Compound & Space group & Theory & Result & experimental value \\
\hline
orthorhombic Cs$_2$MoS$_4$ & Pnma & HSE06 & calculated minimum direct energy gap 2.59 eV; calculated band-gap energy (incl. SOC) 2.59 eV & - \\
orthorhombic Ba$_3$O$_4$Zn & Pnma & HSE06 & calculated minimum direct energy gap 4.35 eV; calculated band-gap energy (incl. SOC) 4.35 eV & - \\
mullite-type Al$_4$Bi$_2$O$_9$ & - & HSE06 & calculated minimum direct energy gap 4.19 eV; calculated band-gap energy (incl. SOC) 4.02 eV; D$_{calc}$ 6.21 g/cc; E$_{compound}$ − E$_{competing}$ phases -27 meV atom⁻¹ & density = 6220 kg/m³, or 6.22 g/cm³ \\
orthorhombic AlBaLaO$_4$ & P2$_1$2$_1$2$_1$ & r2SCAN & calculated minimum direct energy gap 5.05 eV & - \\
rhombohedral CaCdO$_2$ & R-3m & HSE06 & calculated minimum direct energy gap 3.98 eV & Cd0.5Ca0.5O (alloy, Fm-3m): optical gap = 2.83 eV \\
orthorhombic Bi$_4$O$_{12}$Zr$_3$ & Ccc2 & HSE06 & calculated minimum direct energy gap 4.30 eV; calculated band-gap energy (incl. SOC) 3.78 eV; D$_{calc}$ 7.52 g/cc; E$_{compound}$ − E$_{competing}$ phases 47 meV atom⁻¹ & - \\
CdZn2O3 & Cc & HSE06 & calculated minimum direct energy gap 1.73 eV; D$_{calc}$ 6.09 g/cc; E$_{compound}$ − E$_{competing}$ phases 31 meV atom⁻¹ & - \\
CuIn2PSe2 & Cc & HSE06 & calculated minimum direct energy gap 0.79 eV; calculated band-gap energy (incl. SOC) 0.77 eV; D$_{calc}$ 5.29 g/cc; E$_{compound}$ − E$_{competing}$ phases 11 meV atom⁻¹ & - \\
tetragonal HfO$_2$ & - & HSE06 & calculated minimum direct energy gap 6.44 eV & HfO2 (monoclinic, P21/c): smallest direct gap = 5.61 eV (powder, 300 K, diffuse reflectance) \\
monoclinic AgCuGa$_2$Se$_2$Te$_2$ & C2 & HSE06 & calculated minimum direct energy gap 1.19 eV & - \\
Sr-åkermanite (MgO$_7$Si$_2$Sr$_2$) & P-42$_1$m & HSE06 & calculated minimum direct energy gap 6.62 eV & - \\
orthorhombic Al$_{20}$FeO$_{48}$Y$_{11}$ & F222 & HSE06 & calculated minimum direct energy gap 3.65 eV & - \\
monoclinic Ca$_4$Hf$_4$O$_{11}$ & Pm & HSE06 & calculated minimum direct energy gap 1.52 eV; calculated band-gap energy (incl. SOC) 1.52 eV & - \\
monoclinic F$_8$HfPb$_2$ & C2/m & HSE06 & calculated minimum direct energy gap 6.50 eV & - \\
TcSi23O48 & P1 & HSE06 & calculated minimum direct energy gap 2.85 eV & - \\
orthorhombic Ga$_2$O$_5$Ti & Cmcm & HSE06 & calculated minimum direct energy gap 4.78 eV; D$_{calc}$ 5.02 g/cc; E$_{compound}$ − E$_{competing}$ phases 40 meV atom⁻¹ & - \\
SrAl2SiO3N2 & P212121 & HSE06 & calculated minimum direct energy gap 5.26 eV; calculated band-gap energy (incl. SOC) 5.26 eV; D$_{calc}$ 3.62 g/cc; E$_{compound}$ − E$_{competing}$ phases 6 meV atom⁻¹ & density = 3.701 g/cm³ (orthorhombic, calculated from lattice parameters) \\
rhombohedral KO$_6$TaW & R3m & HSE06 & calculated minimum direct energy gap 3.21 eV & - \\
beta-Mg3As2 & P-3m1 & HSE06 & calculated minimum direct energy gap 1.70 eV; calculated band-gap energy (incl. SOC) 1.49 eV; D$_{calc}$ 3.49 g/cc; E$_{compound}$ − E$_{competing}$ phases 24 meV atom⁻¹ & Mg3As2 (cubic, Ia-3): band gap = 2.6 eV, density = 3.148 g/cm³ (298 K) \\
tetragonal AgInS$_2$ & P-4m2 & HSE06 & calculated minimum direct energy gap 1.31 eV; calculated band-gap energy (incl. SOC) 1.29 eV & AgInS2 (chalcopyrite, I-42d): band gap = 1.9 eV (298 K, low-temperature form), band gap = 1.9 eV \\
triclinic AgCd$_3$GaS$_5$ & P1 & HSE06 & calculated minimum direct energy gap 2.12 eV; calculated band-gap energy (incl. SOC) 2.11 eV & - \\
tetragonal Ag$_2$CdO$_4$Si & I-4 & r2SCANh & calculated minimum direct energy gap 1.93 eV; D$_{calc}$ 6.58 g/cc; E$_{compound}$ − E$_{competing}$ phases 67 meV atom⁻¹ & - \\
LaGaSe2 & R-3m & HSE06 & calculated minimum direct energy gap 2.12 eV & - \\
ZnIn2GeN4 & I-42m & HSE06 & calculated minimum direct energy gap 1.58 eV; D$_{calc}$ 6.59 g/cc; E$_{compound}$ − E$_{competing}$ phases 84 meV atom⁻¹ & - \\
rhombohedral Nb$_2$O$_8$Sr$_3$ & R-3m & HSE06 & calculated minimum direct energy gap 5.86 eV; calculated band-gap energy (incl. SOC) 5.82 eV & - \\
tetragonal Ag$_2$AsKO$_4$ & I-42m & HSE06 & calculated minimum direct energy gap 2.76 eV & - \\
triclinic Fe$_2$GeO$_5$ & P-1 & r2SCANh & calculated minimum direct energy gap 2.68 eV; D$_{calc}$ 5.02 g/cc; E$_{compound}$ − E$_{competing}$ phases 37 meV atom⁻¹ & - \\
monoclinic La$_2$O$_4$ & C2/m & HSE06 & calculated minimum direct energy gap 5.45 eV & - \\
tetragonal PbS$_2$ & P4$_2$/nmc & HSE06+D3 & calculated minimum direct energy gap 0.57 eV; calculated band-gap energy (incl. SOC) 0.58 eV; D$_{calc}$ 5.89 g/cc; E$_{compound}$ − E$_{competing}$ phases 425 meV atom⁻¹ & - \\
β-Ge$_3$N$_4$ & - & r2SCANh & calculated minimum direct energy gap 3.59 eV; calculated band-gap energy (incl. SOC) 3.59 eV; D$_{calc}$ 5.31 g/cc; E$_{compound}$ − E$_{competing}$ phases -169 meV atom⁻¹ & Ge3N4 (phase not stated): density = 5.24 g/cm³ (298 K) \\
cubic Ba$_2$INaO$_6$ & Fm-3m & HSE06 & calculated minimum direct energy gap 4.52 eV & - \\
M'-GdO$_4$Ta & - & HSE06 & calculated minimum direct energy gap 6.12 eV; calculated band-gap energy (incl. SOC) 5.63 eV & - \\